Calculated properties

r²SCAN run on NbN in P-6m2, Co migration by the vacancy mechanism, on N's site, paired with a vacancy of N, rich limits set by the pure elements or spontaneous vacancies, ignoring other compounds (remark: this method missed its lab check; a lower path may be missing; diffusion in real samples may be far faster) finished: activation energy of diffusion with equilibrium vacancies, Nb-rich = 4.06 eV, activation energy of diffusion with equilibrium vacancies, N-rich = 6.72 eV
PBEsol (partly with r²SCAN force constants) + T-matrix and Boltzmann transport run on wurtzite AlN in P63mc, C on N's site, neutral, 1 unpaired electron, averaged over directions (remark: the same calculation in r2SCAN missed its lab check; leaves out scattering by the defect's spin or reorientation; from a small supercell, whose images affect the defect strongly; rough, as a distortion around the defect is nearly unstable; the force constants are rough; sensitive to a small gap between the defect's levels) finished: critical defect concentration for a 10% drop in κ_L at 300 K = 7.9e+17 per cm³, critical defect concentration for a 50% drop in κ_L at 300 K = 3.2e+19 per cm³
CCSD(T)//ωB97X-D3(BJ) run on the gas-phase dissociative ionization e⁻ + ICl2 → ICl + Cl⁺ + 2 e⁻ (remark: not checked against measurements) finished: thermochemical onset at 0 K = 13.68 eV
rev-vdW-DF2//r²SCAN+rVV10 run on clean (110) InP, reaction As (adatom) + P (top layer) → As (top layer) + P (adatom) (incorporation of an adatom), 1.47 nm² supercell (remark: not checked against measurements) finished: incorporation energy (negative if favourable) = 0.04 eV
ωB97M-V//ωB97X-D3(BJ) run on gas-phase formation of TiHCl3 and SiHCl3 from TiCl4 and SiH2Cl2 via ligand exchange finished: Eckart tunneling correction factor for the highest transition state at 100 °C = 1, Eckart tunneling correction factor for the highest transition state at 200 °C = 1, Eckart tunneling correction factor for the highest transition state at 300 °C = 1, Eckart tunneling correction factor for the highest transition state at 400 °C = 1
scalar-relativistic LDA run on single gas-phase pair of neutral C and Nb atoms, lowest-lying state found, central collision (b = 0), energy in the centre-of-mass frame (remark: not checked against measurements) finished: classical turning point at 1000 eV = 0.398 angstrom, classical turning point at 3000 eV = 0.2537 angstrom
ωB97X-D3(BJ) run on transition state of the gas-phase protolysis CoCp(CO)2 + HCl → CoCl(CO)2 + CpH, singlet PES finished: Co···C separation in the bond undergoing cleavage = 2.08 angstrom, Co-C Mayer bond order (breaking bond) = 2.09, H···Cl separation in the bond undergoing cleavage = 1.83 angstrom, H-Cl Mayer bond order (breaking bond) = 0.34, r(Co–Cl) for the bond being formed = 2.99 angstrom, Mayer bond order of the forming Co-Cl bond = 0.25
transition-state theory on rev-vdW-DF2//r²SCAN+rVV10 run on otherwise H-covered Si(110), reaction GeCl4(g) → GeCl3* + Cl* (dissociative adsorption) at two bonded surface atoms (bare Si and bare Si), 1.25 nm² cell (remark: r2SCAN+rVV10 missed its lab check on barriers) finished: log10 r (r in s⁻¹ per free site), from the gas phase at 1 Torr and 400 °C = 3.4, log10 r (r in s⁻¹ per free site), from the gas phase at 1 Torr and 600 °C = 3.0, log10 r (r in s⁻¹ per free site), from the gas phase at 1 Torr and 800 °C = 2.8, log10 r (r in s⁻¹ per free site), from the gas phase at 1 Torr and 1000 °C = 2.8, log10 k (s⁻¹) for barrier crossing from the adsorbed state, 400 °C = 11.9, log10 k (s⁻¹) for barrier crossing from the adsorbed state, 600 °C = 11.9
scalar-relativistic ωB97M-V run on an isolated pair of neutral Ba and W atoms, lowest electronic state found, head-on collision, by centre-of-mass energy (remark: not checked against measurements; lacks spin-orbit coupling, which matters here) finished: classical turning point at 1 eV = 2.160 angstrom, classical turning point at 3 eV = 1.992 angstrom, classical turning point at 10 eV = 1.777 angstrom, classical turning point at 30 eV = 1.549 angstrom, classical turning point at 100 eV = 1.270 angstrom
a collision-limit estimate on ωB97M-V//PBE0-D3(BJ) run on the gas-phase reaction ZnCl(NSi2H6) → ZnCl + NSi2H6, NSi2H6: disilylamido (remark: not checked against measurements) finished: log10 of the upper-bound first-order rate constant (s⁻¹) in the high-pressure limit at 200 °C = -22.6, log10 of the upper-bound first-order rate constant (s⁻¹) in the high-pressure limit at 300 °C = -15.4, log10 of the upper-bound first-order rate constant (s⁻¹) in the high-pressure limit at 400 °C = -10.3
r²SCAN+rVV10 run on a-Si3N4 with 4.3 NH2/nm² and 4.3 NH/nm², reaction Ru(C6H6)(chd) → Ru(C6H6)* + chd (Ru(C6H6)(chd) = (benzene)(1,3-cyclohexadiene)ruthenium) at a full inhibitor layer of acetylacetone (enol) (bound by Hacac + NH2* → C5H7O2* + NH3; 3.4 per nm²), less one molecule per cell,, 1.16 nm² supercell (remark: not checked against measurements; a spectator ligand has slipped on or left its metal; its edge-sharing tetrahedra may be unusually reactive; one patch of a glass that a learned potential made; the slab has a lower form) finished: reaction energy including product desorption, relative to the separated reactants = 2.98 eV
rev-vdW-DF2//r²SCAN+rVV10 run on initially bare TiN(111), ending in Ti, after replacing 1.1 N per nm² by 3 Cl each, 0.93 nm² surface cell (remark: its electronic state is in doubt) finished: work function (WF) = 4.48 eV, modification-induced work function change, ΔΦ = -0.22 eV
LDA run on Zn-Si co-doped wurtzite Al0.75Sc0.25N with 2.08% Zn and 2.08% Si on the cation sites, fully relaxed, single Al34Sc12SiZnN48 SQS finished: longitudinal wave velocity along the c axis at constant electric displacement = 9.08 km s⁻¹
ωB97M-V//ωB97X-D3(BJ) run on dissociative electron attachment to gas-phase Ru(O2CH) giving O2CH⁻ and Ru (remark: not checked against measurements; an atom's spin-orbit lowering may be too small) finished: thermochemical onset at 0 K = 0.52 eV
ωB97M-V//ωB97X-D3(BJ) run on gaseous HfF3(NH2), name: amidotrifluorohafnium (remark: not checked against measurements) finished: IP_vert = 10.62 eV, IE_ad = 9.97 eV, EA (adiabatic) = 0.04 eV, E(neutral) − E(anion) at the anion's equilibrium geometry = 1.63 eV
r²SCAN run on amorphous oxide of Ga and Zn in the atomic ratio 1:1, O atom (bonded to 4 Zn at 1.94 to 2.04 Å), defect-free, melt-quenched sample 1 (remark: such values missed their lab check; a learned potential made the glass; the sign means little, as η is near 1) finished: ¹⁷O quadrupole coupling C_Q (eQV_zz/h) = 1.50 MHz, asymmetry parameter η of the electric field gradient tensor = 0.93
HSE06 on r²SCAN geometries run on amorphous In-Ga oxide (In:Ga = 1:1), In atom (with a share of the trapped electrons; neighbours O at 2.14, 2.20, 2.31, 2.52 and 2.54 Å; nearest metal In at 3.04 Å; 2.67 Å from the defect) at interstitial H (charge -1; as a hydroxyl; nearest metals In at 2.4 Å, Ga at 2.5 Å, In at 2.5 Å, In at 2.7 Å and Ga at 3.0 Å) (remark: such values missed their lab check, which had only other elements; a learned potential made the glass; metals trap two of the electrons, and in HSE06 such forms are almost never as stable as charge +1; includes a lasting rearrangement of the glass; the sign means little, as η is near 1) finished: ¹¹⁵In quadrupolar coupling constant C_Q = -307 MHz, asymmetry parameter η of the electric field gradient tensor = 1
rev-vdW-DF2 run on AlB2-type TiB2 finished: volume per atom = 8.5 Å³ per atom; vs experiment: volume = 8.59 Å³/atom (diffraction)
PBEsol run on B1 MgO, diffusion of interstitial Li, path: the lowest for long-range travel, charge +1 (remark: not checked against measurements) finished: lowest principal value of the elastic dipole difference, saddle point minus orientation-averaged ground state (positive = expansive) = -6.8 eV, intermediate principal value of the saddle-point elastic dipole tensor relative to the orientation-averaged ground state (positive = expansive) = 6.5 eV, maximum eigenvalue of the elastic dipole difference P_saddle − ⟨P_gs⟩, with ⟨ ⟩ the average over orientations (positive = expansive) = 11.5 eV
B2GP-PLYP-D3(BJ)//ωB97X-D3(BJ) run on gas-phase dissociative ionization e⁻ + MoCpCl(CO) → MoCp(CO)⁺ + Cl + 2 e⁻ (remark: not checked against measurements) finished: thermochemical onset at 0 K = 10.91 eV
rev-vdW-DF2 run on antiparallel PtSe2-on-SnS2 bilayer along the AbC AcB → AbC BaC sliding path, stacking listed bottom to top, anions in uppercase, layers strained to a common in-plane lattice constant (remark: not checked against measurements) finished: lattice constant = 3.695 angstrom, change in the electrostatic potential discontinuity, top-side minus bottom-side vacuum = -227.6 mV, switchable 2D polarisation (half the magnitude of the change in vertical dipole per unit area) = 1.008 pC/m
collision-limit rate theory on ωB97M-V//ωB97X-D3(BJ) run on gas-phase reaction Hf(N(CH3)2)4 + SiH(NH2)3 → HfH(N(CH3)2)3 + Si(NH2)3(N(CH3)2), second reactant: a molecular model of a hydride on nitride; surface modeled: silicon nitride (remark: not checked against measurements; no saddle was found, and the real rate may be far lower) finished: log10 k_∞ at 100 °C (upper limit, k_∞ in cm³ molecule⁻¹ s⁻¹) = -13.2, log10 k_∞ at 200 °C (upper limit, k_∞ in cm³ molecule⁻¹ s⁻¹) = -12.4, log10 k_∞ at 300 °C (upper limit, k_∞ in cm³ molecule⁻¹ s⁻¹) = -11.9, log10 k_∞ at 400 °C (upper limit, k_∞ in cm³ molecule⁻¹ s⁻¹) = -11.5
transition-state theory on ωB97M-V//r²SCAN+rVV10 run on amorphous HfO2 with 6.7 OH per nm², reaction OH* + benzotriazole → C6H4N3* + H2O, 1.19 nm² cell, gas at 10 Pa (remark: not checked against measurements; one patch of a glass that a learned potential made; other bonds change too) finished: −k_B d ln k_des/d(1/T) of the gaseous product at 250 °C = 1.73 eV, log10[k_des(product) (s⁻¹)] at 250 °C = 0.1
scalar-relativistic LDA run on single gas-phase pair of neutral Mg and Ru atoms, state: lowest found, energy reference: free atoms (remark: not checked against measurements) finished: pair potential V(r) at r = 0.5 Å = 1019.8 eV, pair potential V(r) at r = 0.6 Å = 569.5 eV, pair potential V(r) at r = 0.7 Å = 343.2 eV, pair potential V(r) at r = 0.8 Å = 216.7 eV, pair potential V(r) at r = 0.9 Å = 138.4 eV, pair potential V(r) at r = 1 Å = 87.75 eV